DFT results

Cs2OsCl4F2 (I4/mmm) by r²SCAN+rVV10 -> computed smallest direct gap 0.86 eV
K2ZnSn (Cmcm) by r2SCAN -> formation energy per atom -0.25 eV per atom
CoIr3Be3 (R-3) by r2SCAN -> volume 10.9 Å³/atom
La2Rh2Cd (P4/mbm) by r2SCAN -> volume 23.3 Å³/atom
LiAlS2 (P212121) by r2SCAN -> formation energy per atom -1.44 eV per atom
NbCl2F2 (Immm) by r²SCAN+rVV10 -> computed smallest direct gap 2.15 eV
Rb2Zn2W3O12 (R3) by r2SCAN -> crystallographic density Dx 5.45 g/cm^3, energy above the lowest-energy combination of other phases 55 meV/atom, cohesive energy per atom 5.46 eV per atom
Ni3S2 (R-3c) by r2SCAN -> formation energy per atom -0.28 eV per atom; vs measured: Ni3S2 (R32): formation enthalpy -202.9 kJ/mol (298 K)
double perovskite Sr2CrRuO6 (Fm-3m) by r²SCAN+rVV10 -> magnetization M 0.00 Bohr magnetons per atom
K2S2O7 (C2) by PBE -> volume 17.7 Å³/atom; vs measured: K2S2O7 (C2/c): volume 14.95 Å³/atom (diffraction)
Ra2AcBiO6 (P21) by HSE06 -> computed band gap 3.36 eV
PdPtTeO6 (P312) by r2SCAN -> maximum local magnetic moment 1.29 Bohr magnetons, net magnetization 0.00 T, FM stabilisation energy against the most favourable competing order -50.7 meV per magnetic atom
La5Pt2In4 (Pbam) by r2SCAN -> magnetization M 0.03 Bohr magnetons per atom
CoNi5 (P-62m) by r2SCAN -> maximum local magnetic moment 2.09 Bohr magnetons, net magnetization 1.02 T, unsigned degree of spin polarisation at EF 77 %, FM stabilisation energy against the most favourable competing order 65 meV per magnetic atom
Hf2TaWNi4 (P4/mmm) by r2SCAN -> magnetization M 0.00 Bohr magnetons per atom
Pb7Th3Si6O25 (P1) by HSE06 -> computed band gap 4.03 eV